crystal  symmetry  system  functional  remark  result  expt.
Cr3W2  C2/m, #12  -  hybrid DFT (HSE06)  -  mean atomic volume 13.2 Å3/atom  -
Ti2Ir2Co2CdGa  P-4m2, #115  -  r²SCAN+rVV10  doubtful: the run may have ended in a false, metastable or unconverged electronic or spin state  density of electronic states g(E) within roughly 0.2 eV on either side of the Fermi level 0.391 states/eV per atom  -
Ag7Zr6F31  R-3, #148  -0.5% uniaxial strain along [11-20]  DFT (r2SCAN)  -  mean atomic volume 12.5 Å3/atom  unstrained Ag7Zr6F31 (R-3): volume = 12.61 Å³/atom (diffraction)
SrPtGe2  R-3m, #166  -  MACE-MPA-0 (machine-learned potential)  -  Voigt–Reuss–Hill shear modulus 23.75 GPa; modulus of elasticity (Hill average) 63.80 GPa; elastic constant C11 142.7 GPa; elastic constant C12 76.80 GPa; elastic constant C13 33.01 GPa; elastic constant C33 82.04 GPa  -
Ta7Cr  I4/mmm  -  DFT (PBEsol)  -  mean atomic volume 16.9 Å3/atom  -
MnFe2Pt2Ni5  P4mm, #99  -3.6% uniaxial strain along [001]  DFT (PBEsol)  -  mean atomic volume 11.8 Å3/atom  -
Rb3TcO4  I-42m, #121  +1% uniaxial strain along [100]  DFT (r2SCAN)  -  calculated min. direct gap 1.584 eV  -
4H-stannic sulfide  -  -1% uniaxial strain along [11-20]  r²SCAN+D3(BJ)  -  strong-absorption onset (α = 10 μm⁻¹) 2.814 eV; optical reflectivity at a wavelength of 589 nm 25.37 %; refractive index at 589 nm 3.029; absorption index k at 589 nm 0.023; refractive index at 193 nm 2.521; absorption index k at 193 nm 2.396  unstrained SnS2 (P-3m1): refractive index = 2.85 (at 589 nm, middle principal value)
MgLa2CoO6  R-3  +1.6% uniaxial strain along [0001], other dimensions held  DFT (PBEsol)  -  total magnetic moment per atom 0.10 μ_B/atom  -
MgBe3S3Se  Pmm2, #25  -  mBEEF  -  mean atomic volume 16.9 Å3/atom  -
bcc elemental tantalum  -  -  PBEsol+SOC  -  mean atomic volume 17.6 Å3/atom  volume = 18.06 Å³/atom (diffraction)
Cu2HgSiS2Se2  Fmm2, #42  -  DFT (r2SCAN)  -  calculated Eg 0.53 eV  -
Co7Pt  Fmm2, #42  -  DFT (PBEsol)  -  density of electronic states g(E) within roughly 0.2 eV on either side of the Fermi level 0.838 states/eV per atom; spin polarization near the Fermi level -63.50 %; largest atomic spin magnetic moment 1.664 μ_B  -
In3PAs2  P-3m1, #164  -  hybrid DFT (HSE06)  -  mean atomic volume 22.0 Å3/atom  -
Ag2VGaO4  C2/m, #12  -  DFT (r2SCAN)  -  mean atomic volume 12.1 Å3/atom  -
Mg2Cd2S3Se  Pmm2, #25  -  DFT (PBEsol)  -  absorption index k at 193 nm 1.562  -
CeAg2In  P42/mmc, #131  -  PET-OMat-S (machine-learned potential)  -  Voigt–Reuss–Hill shear modulus 12.85 GPa; modulus of elasticity (Hill average) 35.75 GPa; highest Gamma-point phonon wavenumber of the calculated cell 129.3 1/cm; energy relative to the ordered Fm-3m structure 207.5 meV/atom; isotropic Poisson ratio (VRH) 0.391  -
RbAlP  C2/m, #12  -  PET-MAD-S 1.6 (machine-learned potential)  -  compression modulus 33 GPa  -
NbVO5  P4/nmm, #129  -  PET-MAD-S 1.6 (machine-learned potential)  -  compression modulus 75 GPa  -
Y3CoAg2  P4/mmm  -  DFT (r2SCAN)  -  mean atomic volume 22.4 Å3/atom  -
Ir2CoNiSi2  P3m1  -  r²SCAN-L  doubtful: it includes the strain energy of another functional's geometry  enthalpy of formation -0.32 eV atom⁻¹  -
bcc columbium  -  -2% uniaxial strain along [001]  DFT (r2SCAN)  -  mean atomic volume 17.9 Å3/atom  unstrained Nb (Im-3m): volume = 18.56 Å³/atom (diffraction)
Sc2Fe2CoAl  C2/m, #12  +2% biaxial strain in the (100) plane, other dimensions held  DFT (PBEsol)  -  ⟨dNN⟩ 2.628 Å; shortest Co–X distance (X in the first shell) 2.493 Å; d_max from Co to its first coordination shell 2.500 Å  -
Hf3Ge4  Cmcm  -  MACE-MPA-0 (machine-learned potential)  -  Voigt–Reuss–Hill shear modulus 69.90 GPa; modulus of elasticity (Hill average) 177.0 GPa; isotropic Poisson ratio (VRH) 0.266; vL (polycrystal) 4.523 km s⁻¹; polycrystalline shear wave velocity 2.553 km s⁻¹; Debye temperature derived from elastic moduli 321.0 K  -
HfGeSeTe3  Cmc21, #36  -  r²SCAN+D3(BJ)  -  mean atomic volume 28.8 Å3/atom  -
Fe3MnNi8  C2/m, #12  -  MEAM (force field)  -  compression modulus 179 GPa  -
Hf3Al  Pm-3n, #223  -  PET-OMat-S (machine-learned potential)  -  mean atomic volume 20.6 Å3/atom  -
SnClI  Pnma, #62  -  LDA (VWN)  doubtful  hole conductivity effective mass (directional harmonic mean) 0.619 mₑ  -
HgSb2SeSCl2  Cm, #8  +1% biaxial strain in the (100) plane  PBEsol+D3  -  calculated Eg 1.06 eV  -
hexagonal molybdenum monophosphide  -  +2% biaxial strain in the (11-20) plane, other dimensions held  PET-MAD-S 1.6 (machine-learned potential)  -  total energy per atom referenced to zero strain 17.92 meV/atom; average in-plane stress (σxx + σyy)/2 (tensile > 0) 9.579 GPa  -
AuCu3Sn4  C2/m, #12  -2.4% biaxial strain in the (100) plane  DFT (r2SCAN)  -  mean atomic volume 19.1 Å3/atom  -
3C-SiC  F-43m  +2% biaxial strain in the (111) plane  DFT (PBEsol)  -  frequency of the lowest Γ-point optical mode (negative values denote imaginary frequencies) 747.8 1/cm; orientationally averaged electronic relative permittivity εr,∞ 7.154; long-wavelength index of refraction (isotropic average) 2.675; double refraction (ne − no) -0.036  unstrained SiC (3C, F-43m): electronic permittivity = 6.52 (index squared extrapolated to zero photon energy, refractive index extrapolation); unstrained SiC (F-43m): refractive index = 2.55 (300 K); unstrained SiC (moissanite, P63mc): size of the birefringence = 0.043 (synthetic)